DFT results

HSE06+D3 run on parascandolaite (potassium trifluoromagnesate) finished: C33 = 152 GPa, C44 = 51.0 GPa, C66 = 51.0 GPa; vs experimental value: C44 49.83 GPa
r²SCAN+D3 run on D022 VNi3 (I4/mmm, #139) finished: unit-cell parameter a = 3.471 angstrom, unit-cell parameter c = 7.093 angstrom; vs experimental value: a = 3.522, c = 7.184 Å (diffraction)
MS2 run on CuFeS2 (I-42d) (remark: in its own antiferromagnetic order) finished: net magnetic moment μ = 0.00 μB per atom
vdW-DF2 run on α-GeTe (R3m) finished: formation energy per atom = -0.16 eV per atom; vs experimental value: formation enthalpy -49.6 kJ/mol, or -0.257 eV per atom (at 298 K)
PBE+D3 run on barium zinc fluoride (BaZnF4) (Cmc2_1, #36) finished: C33 = 75.9 GPa, C44 = 16.3 GPa, C66 = 26.6 GPa
PET-OMat (a learned potential that was trained on PBE), at its own relaxed structure and not DFT's run on B19 TiPt (Pmma) finished: formation energy per atom = -0.94 eV per atom
vdW-DF2 run on lanthanum zirconium oxide (La2Zr2O7) (Fd-3m, #227) finished: unit-cell parameter a = 11.038 angstrom; vs experimental value: a = 10.786 Å (pyrochlore, single crystal, X-ray diffraction)
MS2 run on beryllium telluride (BeTe) (F-43m, #216) finished: unit-cell parameter a = 5.623 angstrom; vs experimental value: a = 5.626 Å (sphalerite, 298 K)
PBEsol run on Hf2Au (I4/mmm) finished: unit-cell parameter a = 3.209 angstrom, unit-cell parameter c = 11.556 angstrom; vs experimental value: a = 3.231, c = 11.606 Å (C11b)
vdW-DF2 run on BaPd(IO3)4 (P1, #1) finished: formation energy per atom = -0.81 eV per atom
B3LYP run on cyanospinel potassium mercuricyanide finished: formation energy per atom = -0.05 eV per atom; vs experimental value: formation enthalpy -32.2 kJ/mol
HSE06 run on L21 Pd2TiSn finished: volume per atom = 16.4 Å³/atom
PBE+D3 run on YBCO (Ba2YCu3O7) finished: incompressibility = 121 GPa; vs experimental value: bulk modulus 72.5 GPa (200 K, bulk YBCO with microcracks)
BEEF-vdW run on rock-salt barium monoselenide finished: C33 = 77.2 GPa, C44 = 15.5 GPa, C66 = 15.5 GPa
B3LYP run on CaFe4Sb12 (Im-3, #204) finished: m_spin(Fe) = 2.10 Bohr magnetons
revPBE+D3 run on chalcopyrite zinc germanium diphosphide finished: optical permittivity ε_opt = 11.5; vs experimental value: electronic permittivity 10.07 (chalcopyrite)
vdW-DF2 run on Ba(IO3)2·H2O (C2/c) finished: volume per atom = 16.1 Å³/atom; vs experimental value: volume 14.91 Å³/atom (diffraction)
r²SCAN0 run on Bi2Mo2O9 (P21/c) (remark: of the electrons alone, at long wavelengths) finished: RI = 2.10, birefringence = 0.0350
r²SCAN+D3 run on BaNd2ZnO5 (I4/mcm, #140) (remark: 4f levels left out) finished: theoretical E_gap = 3.48 eV
r²SCAN, corrected for spin-orbit coupling run on osmium tetraoxide (OsO4) (C2/c, #15) finished: theoretical E_gap = 3.71 eV
r²SCAN0 run on orthorhombic thulium orthoferrite finished: formation energy per atom = -3.08 eV per atom
MS2 run on perovskite rubidium cobalt trifluoride (remark: without LO-TO splitting) finished: top zone-centre optical mode = 383 cm^-1; vs experimental value: highest zone-centre phonon 372.6 cm⁻¹ (infrared reflectivity fit)
optB88-vdW run on pentasilver orthoperiodate (Ag5IO6) (R-3c, #167) finished: theoretical direct band gap = 0.12 eV; vs experimental value: band gap 1.4 eV (optical)
LAK run on rutile-type osmium(IV) oxide finished: volume per atom = 11.2 Å³/atom; vs experimental value: volume 10.75 Å³/atom (diffraction)